Computed values

| compound | symmetry | case | lab value | method | remark | result |
|---|---|---|---|---|---|---|
| tetragonal tungsten disilicide | I4/mmm | - | WSi2 (I4/mmm): highest zone-centre phonon 450 cm⁻¹ (film, Raman scattering) | PBEsol | without LO-TO splitting | highest phonon wavenumber at q = 0 (without LO–TO splitting) 446 cm-1 |
| orthorhombic NbSi4Ta2Zr | Pmmm | at 9 GPa | - | PBEsol | - | distance from Si to its farthest first-shell neighbor 2.970 Å; relative volume change -4.819 % |
| GeSi2C2Sn | Cm | +1.5% uniaxial strain along [010], other dimensions held | - | r²SCAN | - | mean nearest-neighbor separation 2.027 Å; minimum first-shell distance around Ge 2.310 Å; distance from Ge to its farthest first-shell neighbor 2.551 Å |
| orthorhombic AgF3Fe | Pnma | - | - | PBE+U | - | formation energy per atom -2.03 eV atom⁻¹ |
| tetragonal BaO4RhSr | I4mm | -1.2% biaxial strain in the (001) plane | - | PBEsol | - | E(ε) − E(0) 4.294 meV/atom; mean in-plane stress (negative in compression) -3.924 GPa |
| InGaTe2 | P3m1 | - | - | HSE06@PBE | - | theoretical bandgap energy 0.53 eV |
| double perovskite Ba2MnMoO6 | - | - | - | r2SCAN+rVV10 | - | magnetic moment per atom 0.50 μ_B/atom |
| NaCl-type copper(II) oxide | - | - | CuO (C2/c): Debye temperature 390 K (calorimetric, low-temperature heat capacity) | PBEsol | - | ΘD (elastic) 387.1 K |
| Ti3SnC4 | P-43m | - | - | LDA | - | theoretical smallest direct gap 1.322 eV |
| Ti3Cr2Fe2B3 | R-3m | - | - | PBE | - | formation energy per atom 0.12 eV atom⁻¹ |
| rhombohedral Mo3Ta3W | R3m | -1.5% biaxial strain in the (0001) plane | - | PBEsol | - | lattice parameter a 4.433 Å; c 19.80 Å; crystal density 15.00 g/cm^3; mean nearest-neighbor separation 2.709 Å; minimum first-shell distance around Mo 2.700 Å; distance from Mo to its farthest first-shell neighbor 2.815 Å |
| tetragonal ordered Ba0.5Ca0.5TiO3 | P4mm | -2% biaxial strain in the (001) plane | - | rigid-ion Morse (force field) | doubtful: it relaxed to a cell whose proportions differ from the given one's by over 8% | E(ε) − E(0) 8.114 meV/atom; mean in-plane stress (negative in compression) -5.541 GPa |
| rhombohedral Fe4SnW2Zn | R-3m | no spin | - | PBE | - | theoretical bandgap energy 0.00 eV |
| hexagonal BaZrSe3 | P63/mmc | - | - | PBEsol | - | average volume per atom 27.2 Å³/atom |
| α-Bi2O5Se | Aem2 | +1.6% biaxial strain in the (001) plane | - | PBE+D3 | - | theoretical smallest direct gap 2.926 eV |
| ReWS2Se2 | P3m1 | at 6 GPa | - | PBE | - | density of states within about 0.2 eV of the Fermi energy 0.407 states/eV per atom |